DFT results

SiO<sub>2</sub> in P6<sub>3</sub>22, hexagonal was studied in TPSSh, where its theoretical lowest direct bandgap equals 6.895 eV. Experimentally, SiO2 (P42/mnm) has an optical gap of 8.75 eV (single crystal, 290 K, optical absorption threshold).
ordered Cd<sub>0.4</sub>Hg<sub>0.6</sub>S<sub>0.2</sub>Te<sub>0.8</sub> in Cm, monoclinic (under uniaxial strain of -0.8% in the [010] direction) was studied in HSE06, where its theoretical lowest direct bandgap equals 0.347 eV.
layered hexagonal MgMoN<sub>2</sub> ((0001)-plane biaxial strain: +1%) was studied in TASK, where its theoretical lowest direct bandgap equals 1.858 eV.
Within optB88-vdW, SrMn<sub>2</sub>NAs in Cmcm, orthorhombic (remark: doubtful: the gap is so narrow that the bands may be crossed or inverted) is found to have a theoretical lowest direct bandgap of 0.245 eV.